Simulation summary

Formula	Space group	Theory	Remark	Formation enthalpy [eV atom⁻¹]	measured
calcite-type GaBO3	-	r2SCAN meta-GGA	-	-2.34	-
rhodochrosite (MnCO3)	R-3c, No. 167	revPBE	-	-1.33	formation enthalpy = -895 kJ/mol, or -1.86 eV/atom (298 K)
C15 Zn2Hf	Fd-3m, No. 227	PBE+D3	-	-0.24	-
DyAs	Fm-3m, No. 225	revTPSS	-	-1.64	formation enthalpy = -78.1 kcal/mol (NaCl structure)
SbO2	Pna21	r2SCAN meta-GGA	-	-1.50	formation enthalpy = -907.5 kJ/mol for Sb2O4 (cervantite, 298.15 K)
ZrS3	P21/m, No. 11	vdW-DF-cx	-	-1.33	formation enthalpy = -619.8 kJ/mol (powder, assessed value from Chemical Thermodynamics of Zirconium)
chalcopyrite FeAgSe2	-	rev-vdW-DF2	-	-0.12	-
ZnEuGeS4	Fddd, No. 70	PBE+D3	-	-1.01	-
Ca5B3O9F	Cm, No. 8	r2SCAN meta-GGA	-	-3.24	-
L12 Cu3Au	Pm-3m	HSE06+D3	-	-0.06	formation enthalpy = -28.45 kJ/mol (quoted from Orr)
2-MnP4	-	B3LYP	-	-0.12	-
CaC2-type LuC2	I4/mmm, No. 139	r2SCAN meta-GGA	-	-0.31	formation enthalpy = -117 kJ/mol (298 K)
Cd12Ge17B8O58	P-4, No. 81	HSEsol	-	-1.85	-
tetragonal YLiF4	-	r²SCAN+D4	-	-4.08	-
B2 ScIr	Pm-3m	r²SCANh	-	-1.20	formation enthalpy = -180 kJ/mol, or -0.93 eV per atom (give or take 0.031, by direct synthesis calorimetry)
Zn2MoO7Te	P21, No. 4	r²SCAN+D3	D3 may have made this false	-1.70	-